First-principles data

When half-Heusler TiRhSb (F-43m) is calculated with r2SCANh, the calculated smallest valence-to-conduction band separation at the same k-point is 2.42 eV, the mass density is 8.04 g/cm^3 and the energy relative to competing phases is -310 meV/atom.
When Ag$_{2}$InBSe$_{4}$ (P1, triclinic) (non-spin-polarized) is calculated with r2SCAN+rVV10, the volume per atom is 22.9 Å³ per atom.
When Zn$_{3}$Al$_{2}$Te$_{6}$ (R3, rhombohedral) is calculated with HSE06, the calculated smallest valence-to-conduction band separation at the same k-point is 2.53 eV.
We ran r2SCAN on Ni$_{9}$SiSb$_{2}$ (P4/mmm, tetragonal) and found that its net magnetic moment μ is 0.00 μB/atom.
We ran r2SCAN on Lu$_{2}$Rh$_{3}$Al$_{9}$ (Cmcm, orthorhombic) and found that its net magnetic moment μ is 0.00 μB/atom.
When the (001) surface of PbI2Cl2 (C2/c) is calculated with r2SCAN+rVV10 (remark: perhaps lowered by a distortion), the γ$_{surf}$ is 0.11 J/m^2.
We ran r2SCAN on Ag$_{2}$HgSiSeS$_{3}$ (Cm, monoclinic) and found that its volume per atom is 23.1 Å³ per atom.
When Li2S2O7 (Pnma) is calculated with r2SCAN, the modulus of rigidity is 22 GPa and the E-modulus is 55 GPa.
We ran r2SCAN+rVV10 on the (112) surface of InAlSb2 (P-4m2) and found that its VBM depth below vacuum is 4.96 eV.
We ran r2SCAN on the (021) surface of Sc$_{6}$Au$_{5}$Cd (Cmmm, orthorhombic) and found that its γ$_{surf}$ is 1.32 J/m^2.
We ran r2SCAN on the (0001) surface of Y2Co7B3 (P6/mmm) and found that its γ$_{surf}$ is 2.11 J/m^2.
We ran r2SCAN+rVV10 on the (001) surface of PtS-type platinum monoxide and found that its work function φ is 5.76 eV.
We ran r2SCAN+rVV10 on YP5 (P21/m) and found that its compression modulus is 72 GPa.
We ran r2SCAN+rVV10 on CdMnTe2 (R3m) and found that its compression modulus is 42 GPa. When Cd0.5Mn0.5Te (alloy, zincblende, F-43m) is measured, the bulk modulus is 40 GPa (ultrasonic).
We ran r2SCAN on the (130) surface of Ti$_{4}$ZnGa$_{5}$ (P4/m, tetragonal) and found that its work function φ is 4.09 eV.
We ran r2SCAN on Zr3WN4 (Pm-3m) and found that its net magnetic moment μ is 0.06 μB/atom.
We ran r2SCAN on chalcopyrite silver gallium diselenide and found that its energy cost of selenium loss to the elemental solid is 0.78 eV per Se atom and its first-step mass loss due to Se release is 23.5 %.
We ran r2SCAN+rVV10 on InAs (indium(III) arsenide) and found that its volume per atom is 28.1 Å³ per atom. Measurements on InAs (F-43m) find a volume of 27.79 Å³/atom (diffraction).
We ran r2SCAN on the (211) surface of β1-trinickel silicide (non-spin-polarized) and found that its work function φ is 4.79 eV.
When Mg2SiO4 (Fd-3m) is calculated with AFQMC on cohesion (against r2SCAN), the AFQMC correction to E$_{coh}$ is 0.00 eV/atom.
When Cu$_{2}$CdSiSeS$_{3}$ (Cm, monoclinic) is calculated with r2SCAN, the mass density is 4.63 g/cm^3, the energy relative to competing phases is 14 meV/atom and the cohesive energy (E$_{coh}$) is 3.71 eV/atom.
We ran r2SCAN on the (411) surface of MoPd$_{8}$ (I4/mmm, tetragonal) and found that its work function φ is 4.84 eV.
When CaSbS$_{2}$Br (C2/m, monoclinic) is calculated with r2SCAN+rVV10, the compression modulus is 33 GPa.
We ran HSE06 on Ba$_{3}$GdRu$_{2}$O$_{9}$ (P6$_{3}$/mmc, hexagonal) and found that its calculated smallest valence-to-conduction band separation at the same k-point is 1.54 eV.